DFT results

TASK gives Ge6HfSe8 in R-3 a harmonic mean of the directional hole effective masses of 1.979 m_0.
rVV10 predicts that monoclinic C₁₀F₈ in P2₁/c, No. 14 (+1.6% uniaxial strain along [010]) has a length of lattice vector a of 9.048 Å, a length of lattice vector b of 6.147 Å, a c of 8.621 Å, a density of 2.094 g/cm3, a ⟨dNN⟩ of 1.358 Å and a smallest first-neighbour distance of carbon of 1.344 Å.
r²SCAN predicts that orthorhombic Zn₂AlNSe₂ in Cmc2₁, No. 36 has an average volume per atom of 18 A^3/atom.
HSE gives tetragonal Ba₄Ti₃Se₁₀ in I4/mmm, No. 139 a DOS near EF (about ±0.4 eV) of 0.119 states/eV per atom.
HSE gives cubic FeSi in Pm3̄m, No. 221 (+1% biaxial strain in the (111) plane) (remark: doubtful: the k-mesh, or the interpolation on it, may be too coarse) a DOS near EF (about ±0.2 eV) of 0.048 states/eV per atom.
PBEsol+DMFT gives epsilon-Fe₃Ge a largest screened d-shell local moment in the paramagnetic phase of 1.332 μ_B, a maximum equal-time d-shell moment of 2.114 μ_B and an effective mass enhancement of 3.350.
DFT-LDA gives tetragonal W₂RuCu in P4/mmm, No. 123 a heat of formation of 0.2 eV/atom.
DFT-LDA predicts that Cu2Sb-type MnAlGe in P4/nmm, No. 129 (-1.5% biaxial strain in the (001) plane) has a magnetization M of 0.7 μB per atom. As measured, MnAlGe (P4/nmm) has a net moment of 0.567 μB/atom (extrapolated to 0 K, by magnetisation measurements, on a single crystal).
r²SCAN predicts that Mg8Pd2Ag4SnSi in C2/m (at 9 GPa) has a length of lattice vector a of 15.08 Å, a length of lattice vector b of 4.471 Å, a c of 7.804 Å, a density of 6.303 g/cm3, a ⟨dNN⟩ of 2.688 Å and a smallest first-neighbour distance of silicon of 2.711 Å.
HISS predicts that hexagonal NbMnGa in P6₃/mmc, No. 194 has a DOS near EF (about ±0.2 eV) of 0.378 states/eV per atom and a maximum atom-resolved spin moment of 3.913 μ_B.
GGA-PBEsol gives trigonal Fe₂Pt in P3̄m1, No. 164 (at 5 GPa) an average volume per atom of 13 A^3/atom.
GGA-PBEsol gives Cu2TiSe2Te in Imm2 (-3% biaxial strain in the (001) plane) an average volume per atom of 22 A^3/atom.
PET-OMat-S (machine-learned potential) gives orthorhombic FePdNi₃ in Cmcm, No. 63 a bulk modulus B of 174 GPa.
DFT-LDA gives trigonal GePt₂S₄Se₂ in P3m1, No. 156 a DOS near EF (about ±0.2 eV) of 0.172 states/eV per atom.
HSE predicts that K4TlInCl6 in C2/m (+1.5% biaxial strain in the (010) plane) has a calculated VBM–CBM gap of 4.3 eV.
HSE06+D3 predicts that C7H4BrNS in P21 has a me* of 2.51 m_0.